Calculated properties

SrCa2Fe6O12 in P-6 was studied in PBE+U, where its formation energy equals -2.16 eV/atom.
Within DFT (PBEsol), Ba2PbTi3O9 in P-3m1 is found to have a formation energy of -2.94 eV/atom.
CdSnCl4 in C2/m was studied in WC (remark: doubtful: it includes the strain energy of another functional's geometry), where its formation energy equals -1.04 eV/atom.
Rb3La2P3 in R-3m was studied in DFT (PBEsol), where its formation energy equals -0.40 eV/atom.
Within PET-OMAD-S (machine-learned potential), KGaCuAs2 in P-4m2 is found to have a formation energy of -0.21 eV/atom.
Within DFT (PBE), RuNiGe2 in Pmc2_1 (remark: doubtful: it includes the strain energy of another functional's geometry) is found to have a formation energy of -0.25 eV/atom.
Within DFT (LDA), Pb3HfTi2O9 in Pm (remark: doubtful: it includes the strain energy of another functional's geometry) is found to have a formation energy of -2.72 eV/atom.
Cu3Ti4O12 in Im-3 was studied in DFT (PBEsol), where its formation energy equals -2.15 eV/atom.
GeV7C7Sn in P3m1 was studied in MACE-MPA-0 (machine-learned potential), where its formation energy equals 0.08 eV/atom.
PrFe4Ni5Sn2 in P4/mbm was studied in DFT (PBE), where its formation energy equals -0.11 eV/atom.
Na2GeO3 in Cmc21 was studied in DFT (r2SCAN), where its formation energy equals -1.99 eV/atom.
Within DFT (PBEsol), TaAlN in P4/nmm is found to have a formation energy of -0.70 eV/atom.
Within PET-OMAD-S (machine-learned potential), TiMoC2 in P4/mmm is found to have a formation energy of -0.49 eV/atom.
Ni3Pd in P-6m2 was studied in DFT (PBE), where its formation energy equals 0.09 eV/atom.
Hf3W3Al2C4 in P3m1 was studied in DFT (PBEsol), where its formation energy equals -0.50 eV/atom.
Within DFT (r2SCAN), W2MoC3Si3 in I4mm is found to have a formation energy of 0.38 eV/atom.
R-niobium pentoxide was studied in DFT (LDA), where its formation energy equals -2.93 eV/atom. In experiments on Nb2O5 (high-temperature form, P2/m), the formation enthalpy is -454 kcal/mol (298 K).
Ga2SbAs in Pmn21 was studied in PBEsol+D3(BJ), where its formation energy equals -0.15 eV/atom.
Within PET-OMat-S (machine-learned potential), NaLaW2Se8 in I-4 is found to have a formation energy of -0.62 eV/atom.
Mg2SSe in F-43m was studied in DFT (LDA), where its formation energy equals -1.39 eV/atom.
Within DFT (PBE), SrNiOS in Pmmm is found to have a formation energy of -1.18 eV/atom.
Within DFT (r2SCAN), TaZr2TiSi8 in Amm2 is found to have a formation energy of -0.52 eV/atom.
cesium telluride (Cs2Te) in Fdd2 was studied in PET-OMAD-S+D3(BJ) (machine-learned potential), where its formation energy equals -1.00 eV/atom. Experiment gives Cs2Te (Pnma) a formation enthalpy of -363 kJ/mol (at 298.15 K, by solution calorimetry).
Within PW91, In2Ga2SeTe3 in Fmm2 (remark: doubtful: it includes the strain energy of another functional's geometry) is found to have a formation energy of -0.33 eV/atom.
Within PET-OMat-S (machine-learned potential), Ir3NiSi8 in R-3m is found to have a formation energy of -0.46 eV/atom.
Within MACE-MPA-0 (machine-learned potential), La2ScAlO6 in P2_1/c is found to have a formation energy of -3.56 eV/atom.
Y2Bi2NCl in P3m1 was studied in r2SCAN+D3(BJ), where its formation energy equals -0.90 eV/atom.
Within PBE+D3(BJ), GaB5N3P3 in Amm2 is found to have a formation energy of -0.05 eV/atom.
Within r2SCAN+D3(BJ), HgZnTe2 in P3m1 (remark: doubtful: it includes the strain energy of another functional's geometry) is found to have a formation energy of -0.33 eV/atom.
Within PET-OMat-S (machine-learned potential), InYAl2N4 in P-42m is found to have a formation energy of -0.96 eV/atom.
Within DFT (PBE), HfNiGe2Si2 in C2 is found to have a formation energy of -0.06 eV/atom.
Within rSCAN, MoReS3Se in P3m1 (remark: doubtful: it includes the strain energy of another functional's geometry) is found to have a formation energy of -0.59 eV/atom.